Q: What does HISS+SOC give for the tin molybdenum sulfide SnMoS4 (Cm)?
A: The calculated band gap is 0.00 eV.

Q: What does PBEsol give for intermetallic Ru2CuAl3 (Cmmm) (at 5 GPa)?
A: The calculated band gap is 0.00 eV.

Q: What does PBEsol give for the strontium gold oxide SrAu2O4 (I41/a) (on the lattice of BaAu2O4)?
A: The calculated band gap is 1.52 eV.

Task: estimate the evGW0@r2SCAN result for the calcium tin telluride CaSnTe2 (R-3m).
Answer: calculated band gap 1.62 eV

Task: estimate the r2SCAN result for Mg3HgTe4 (P-43m).
Answer: calculated band gap 1.54 eV

Q: What does HSE06 give for CaAgCu (P4/nmm) (on the lattice of CaMgCu)?
A: The calculated band gap is 0.00 eV.

Q: What does LDA give for chalcopyrite MgSiP2 (I-42d)?
A: The calculated band gap is 1.13 eV.
Measurements on it find a band gap of 2.34 eV (chalcopyrite, UV-vis-NIR transmittance).

Task: estimate the vdW-DF-cx result for Al2Mg2S3Te2 (P-3m1) (at 4.5 GPa).
Answer: calculated band gap 1.78 eV

Q: What does PBEsol give for the lead germanide Pb3Ge5 (Amm2) (+1.5% biaxial strain in the (010) plane)?
A: The calculated band gap is 0.00 eV.

Q: What does optB86b-vdW give for the tin carbide Sn5C (P-6m2)?
A: The calculated band gap is 0.00 eV.

Q: What does CAM-B3LYP give for Cd3Mn2SeTe4 (I-4m2) (on the lattice of Cd3Zn2SeTe4)?
A: The calculated band gap is 4.07 eV.

Q: What does r2SCAN give for ordered Ge0.125Si0.875 (Amm2)?
A: The calculated band gap is 0.69 eV.

Q: What does HSE06 give for the potassium gold bromide K5AuBr4 (C2/m)?
A: The calculated band gap is 3.97 eV.

Task: estimate the HSE12 result for ordered Na0.5Li0.5BeAs (P-3m1).
Answer: calculated band gap 2.28 eV

Task: estimate the DD-RSH-CAM result for the magnesium indium aluminum selenide MgInAlSe4 (I-4) (+1.5% biaxial strain in the (110) plane).
Answer: calculated band gap 3.27 eV

Task: estimate the SCAN0 result for ClIPb (Pnma).
Answer: calculated band gap 4.42 eV